Computed values

Fe-Co compound FeCo3 (P4/mmm), ε_biax = +2% in the (100) plane | MEAM (force field) | volume 12 Å³/atom
TiSiO4 (F-43m) | r2SCAN (remark: doubtful) | hole mass (harmonic mean over directions) 1.657 m_e
ScTaO4 (I-4m2) | SevenNet-l3i5 (machine-learned potential) | lowest optical phonon at the zone centre (negative if imaginary) 108.5 cm⁻¹
CoPt2NiGe4 (cobalt platinum nickel germanide) (Pm), +0.8% uniaxial deformation along [100] | vdW-DF-C09 | density of states within about 0.2 eV of the Fermi level 0.363 states/eV per atom | energy relative to the unstrained cell 0.243 meV/atom | uniaxial stress, positive in tension 0.739 GPa
Mn-Co-Ni compound Mn3Co2Ni (P4/mmm) | r2SCAN | net moment 2.2 μB/atom
delta-TaN (Fm-3m) | PBE (remark: doubtful) | density of states at the Fermi level 0.368 states/eV per atom
Cs2InTiH6 (cesium indium titanium hydride) (Fm-3m) | HSE06 | largest spin moment on one atom 0.873 μB
Nb-Mo-Ir-Pt compound Nb2Mo4IrPt (Pm) | PET-OMAD-S (machine-learned potential) (remark: without LO-TO splitting) | top optical phonon 278 cm-1
NbMo2ReS8 (niobium molybdenum rhenium sulfide) (P-6m2), ε_biax = -0.75% in the (0001) plane | PBE+D3(BJ) | net moment 0.0 μB/atom
NaHTeO4 (P21/c) | r2SCAN | computed smallest direct gap 3.053 eV
GeSiO4 (P21212), +2.4% biaxial strain in the (100) plane, other dimensions held | rigid-ion Morse (force field) | energy relative to the unstrained cell 20.21 meV/atom | mean in-plane stress, positive in tension 14.22 GPa
PtPdSi2 (platinum palladium silicide) (P2_1/m), ε_biax = -1% in the (001) plane | PBEsol | density of states within about 0.2 eV of the Fermi level 0.240 states/eV per atom | energy relative to the unstrained cell 2.377 meV/atom | mean in-plane stress, positive in tension -2.713 GPa
ordered Sc0.6In0.2Al0.2N (Imm2) | PBE | volume 11 Å³/atom
HfCr2N3 (I4/mmm) | PBE | net moment 0.9 μB/atom
Pd-Zn compound Pd2Zn (Cmcm), at a pressure of 8 GPa | PW91 | density of states within about 0.2 eV of the Fermi level 0.401 states/eV per atom
wurtzite cadmium sulfide, +2% uniaxial deformation along [11-20] | PBEsol (remark: doubtful) | mean electronic relative permittivity 6.300 | long-wavelength refractive index (mean over directions) 2.510; vs measured: unstrained CdS (P63mc): electronic permittivity 5.24, refractive index 2.5 (visible spectrum)
ordered Ga0.125Al0.875P (Pm), -1% uniaxial deformation along [010] | PET-MAD-S 1.6 (machine-learned potential) | energy relative to the unstrained cell 0.798 meV/atom | uniaxial stress, positive in tension -1.284 GPa
Mn-Ni-In-Ga compound Mn3Ni6InGa2 (P-3m1), ε_biax = +1.2% in the (0001) plane | PBE | net moment 1.0 μB/atom
HfZrS2Se2 (Cm), +2.25% uniaxial strain along [001], other dimensions held | PBE+D3(BJ) | hole mass (harmonic mean over directions) 0.305 m_e | energy relative to the unstrained cell 4.332 meV/atom | uniaxial stress, positive in tension 2.727 GPa
PtCu2NiSi4 (Pm) | PBE | energy of formation -0.2 eV/atom
ordered InP0.375As0.625 (Pm) | PBEsol | computed band gap 0.0 eV
MnFe2Ni3 (C2/m) | PBEsol | lattice constant a 10.50 Å | lattice constant b 3.498 Å | lattice constant c 7.882 Å | density 8.774 g/cm³ | mean distance to the nearest neighbour 2.451 Å | β of the conventional cell 116.3 °
ZnBi2O6 (zinc bismuth oxide) (P4_2/mnm), ε_biax = +1% in the (001) plane | LAK | volume 13 Å³/atom
w-boron nitride (P6_3mc) | LDA | bulk modulus 394 GPa; vs measured: bulk modulus 375 GPa (synchrotron powder diffraction in a diamond anvil cell to 66 GPa)